DFT results

* Zr2CN (P4/mmm), neutral N vacancy, 32-atom cell, from the pure elements: PBE (remark: doubtful: it includes the strain energy of another functional's geometry) E_form 3.5 eV
* monoclinic BiSb5Se2Te7 (Cm): r2SCAN+D3(BJ) mean interlayer distance 10.27 Å
* Zr2Sn2S5Se3 (Pm): LDA (remark: doubtful: it includes the strain energy of another functional's geometry) E_form -0.9 eV/atom
* orthorhombic Ga2ZrScGe2 (Amm2), (010)-oriented surface, film thickness 5.8 Å: r2SCAN E_vac − E_F 3.8 eV
* alpha-Si3N4 (P31c): r2SCAN calculated widest band gap in the vicinity of the Fermi level 5.304 eV, calculated HOMO-LUMO energy gap ΔE_HL 5.304 eV [lab value: optical gap 5.6 eV (powder, diffuse reflectance edge)]
* monoclinic Sb4Se3TeS2 (Cm): PBE+D3(BJ) avg. distance from Te to its 3 NNs 2.954 Å, avg. distance from S to its 3 NNs 2.785 Å
* tetragonal HfSrO3: HSE06@PBE calculated direct gap E_g,dir 5.893 eV [lab value: HfSrO3 (Pnma): band gap 6.1 eV (film, spectroscopic ellipsometry)]
* orthorhombic NiFeB2 (Pmn21), (100)-oriented surface, film thickness 4.6 Å: LDA (remark: doubtful: it includes the strain energy of another functional's geometry) E_surf 3.7 J/m2
* MnBi2Te4 (R-3m): PBE+D3(BJ) average volume per atom 31 Å^3/atom [lab value: volume 31.69 Å³/atom (diffraction)]
* tetragonal GaSb (I-4m2), (100)-oriented surface, film thickness 13.6 Å: PBEsol E_surf 0.5 J/m2
* monoclinic SnHf2S6 (C2/m), freestanding sheet, 1L: optB88-vdW calculated E_g 1.1 eV
* cubic PtSrSi (P213): PBEsol electronic density of states near the Fermi level (within about 0.4 eV) 0.251 states/eV per atom
* rhombohedral InF3 (R-3c), Sn dopant on an In site, substitution level 1/8: PBE unit-cell edge length a 5.591 Å, c-axis length 14.68 Å, relative change in volume per atom 2.066 %
* monoclinic Ge6Si (C2/m), (100)-oriented surface, H-terminated 16.3 Å slab: PBEsol calculated E_g 0.5 eV
* tetragonal InPt6Sb (P4/mmm), neutral Sb vacancy, relative to the pure elements, supercell of 32 atoms: PBE E_form 1.7 eV
* orthorhombic NiGe (Pnma), (010) surface, 3.5 Å film: PBE electronic density of states near the Fermi level (within about 0.4 eV) 0.665 states/eV per atom
* hexagonal Mo3CrC2N2 (P-6m2), (11-20)-oriented surface, film thickness 4.2 Å: r2SCAN (remark: doubtful) E_vac − E_F 4.1 eV
* tetragonal SnAs (I4/mmm): LDA electronic density of states near the Fermi level (within about 0.4 eV) 0.400 states/eV per atom
* hexagonal VSSe (P63mc), freestanding sheet, 3-layer-thick film: LDA calculated E_g 0.0 eV
* L12 Au3Pt: PBEsol electronic density of states near the Fermi level (within about 0.4 eV) 0.444 states/eV per atom, Hill shear modulus 26.59 GPa, VRH-averaged elastic modulus E 76.43 GPa, alloy formation energy referenced to the Fm-3m phases of platinum and gold 37.18 meV/atom, polycrystalline Poisson's ratio ν (Hill average) 0.437, polycrystalline longitudinal sound velocity 3.459 km/s
* EuIn2Bi2 (P-3m1): PBEsol bulk modulus 38 GPa
* Mo4SSe7 (P3m1), neutral Se vacancy (site 6 of 7), 36-atom cell, from the pure elements: PBE+D3(BJ) E_form 3.0 eV
* BiSbTe3 (P2/m): r2SCAN+D4 (remark: doubtful: the gap is so narrow that the bands may be inverted) average electron effective mass 0.09 m_0
* rhombohedral GaAuTe2 (R3m): PBEsol average volume per atom 30 Å^3/atom